DFT results

r²SCAN+rVV10 predicts that CuInSe2 in Pna21 has a K_0 of 64 GPa. When CuInSe2 (chalcopyrite, I-42d) is measured, the bulk modulus is 53.6 GPa.
r²SCAN predicts that Mg6Zn5Ga2Sb2O18F2 in I-4 has a magnetic moment per atom of 0.00 Bohr magnetons per atom.
r²SCAN gives Sc7B2N5H2 in R3m a G-modulus of 152 GPa and a Young's modulus E of 358 GPa.
r²SCAN+D4 gives AlGeTe in P-3m1 a K_0 of 30 GPa.
GGA-PBEsol predicts that the (100) surface of PtAlSn in F-43m has a work function φ of 4.55 eV.
r²SCAN predicts that a (001)-oriented HfYN2 surface in P4/mmm has a surface formation energy of 1.27 J/m2.
r²SCAN predicts that the (201) surface of WPtSi4 in Cmce has a work function φ of 4.61 eV.
r²SCAN+rVV10 predicts that MgCa3TeSe3 in P4/mmm has a calculated energy gap of 2.17 eV.
RPBE predicts that a (112)-oriented Ga3Pt2Li2Si surface in P-4m2 (slab: large) has a H adsorption energy (RPBE) of -0.04 eV, a S adsorption energy (RPBE) of -1.46 eV and a RPBE adsorption energy of H relative to that of S of 1.42 eV.
r²SCAN gives La3CBi in Cmmm a ΔE_f of -0.65 eV atom⁻¹.
r²SCAN gives a (0001)-oriented Zr2GeAsS4 surface in P-3m1 a surface formation energy of 0.04 J/m2.
HSE gives LuV2O6 in C2/m a calculated energy gap of 2.41 eV.
r²SCAN+rVV10 predicts that Be4ZnPoTe4 in R3m has a G-modulus of 36 GPa and a Young's modulus E of 88 GPa.
RPBE gives a (110)-oriented MoTiC surface in P4/nmm (slab: large) a H adsorption energy (RPBE) of -0.96 eV, a S adsorption energy (RPBE) of -2.98 eV and a RPBE adsorption energy of H relative to that of S of 2.02 eV.
r²SCAN predicts that Ba3La2Sb3 in P63/mcm has a theoretical density of 5.70 g/cc, a ΔE vs. competing phases of 93 meV per atom, a cohesion energy of 3.84 eV atom⁻¹ and a DOS(E_F) of 0.23 per eV per atom.
r²SCAN gives europium(III) borate (EuBO3) in R-3c a cell volume per atom of 12.7 Å^3/atom. As measured, EuBO3 (P-1) has a volume of 11.64 Å³/atom (diffraction).
r²SCAN gives Na2Ba4O10 in C2/m a G-modulus of 35 GPa and a Young's modulus E of 90 GPa.
r²SCAN predicts that a (0001)-oriented Sn2Rh2Mg surface in P-3m1 (remark: on (0001), nearest to Rh) has an E_a(H2(g) dissociative adsorption, r2SCAN) of 0.55 eV and a H2 dissociation TS energy (r2SCAN) of 0.55 eV.
r²SCAN gives Mg4Ta6Mo6InGeC9 in Cm a theoretical density of 9.15 g/cc, a cohesion energy of 6.42 eV atom⁻¹ and a DOS(E_F) of 0.37 per eV per atom.
r²SCAN+rVV10 gives MgCuAgSiTe3Se in Pc a theoretical density of 5.18 g/cc, a ΔE vs. competing phases of 59 meV per atom and a cohesion energy of 3.40 eV atom⁻¹.
r²SCAN predicts that PtFe3 in P4/mmm has a magnetic moment per atom of 2.32 Bohr magnetons per atom. As measured, PtFe3 (Cu3Au (L1_2) type, ordered, Pm-3m) has a saturation moment per atom of 2.2 μB (extrapolated to 0 K, magnetization).
r²SCAN gives Zn2N4 in Pna2_1 a theoretical density of 4.11 g/cc, a ΔE vs. competing phases of 212 meV per atom and a cohesion energy of 3.49 eV atom⁻¹.
r²SCAN+U gives La4Zn2TaVO12 in P-1 a theoretical density of 7.25 g/cc and a ΔE vs. competing phases of 23 meV per atom.
r²SCAN+rVV10 predicts that TlTa4Hf16C16Sb8 in P-3m1 has a Wulff-shape surface energy Σγ_hkl A_hkl/ΣA_hkl of 0.45 J/m2, a proportion of the equilibrium particle surface occupied by the dominant facet type of 78 %, an equilibrium morphology flatness of 7.66, an elongation of the Wulff shape of 1, an ECS sphericity of 0.49 and a ΔE_f (5 nm particle) of -0.729 eV atom⁻¹.
r²SCAN+rVV10 gives radium nitrate (Ra(NO3)2) in Pa-3 a theoretical density of 4.11 g/cc, a ΔE vs. competing phases of -371 meV per atom and a cohesion energy of 4.36 eV atom⁻¹.
GGA-PBEsol predicts that a (210)-oriented PdBaSi surface in P2_13 has a work function φ of 3.17 eV.
r²SCAN predicts that IrLi2 in P6_3/mmc has a calculated energy gap of 0.00 eV.
derived from HSE06, and from the study of self-trapping (r²SCAN, with the carrier's self-interaction removed), with any spin-orbit correction predicts that LiSrBiMoO6 in Pna21 has a calculated E_g (incl. any SOC shift) − small electron polaron level depth of 1.77 eV.
HSEsol predicts that CaBa2O2I2 in I4/mmm has a calculated smallest direct band-gap energy E_g,dir of 4.49 eV, a theoretical density of 5.38 g/cc and a ΔE vs. competing phases of 83 meV per atom.
r²SCAN+U predicts that IrNi16LiO18 in P-31m has a magnetic moment per atom of 0.00 Bohr magnetons per atom.
r²SCAN predicts that NaMnAlO4 in Pmmn has a cell volume per atom of 11.0 Å^3/atom.
r²SCAN gives a (01-12)-oriented Co3Ge2 surface in R-3m a surface formation energy of 1.43 J/m2.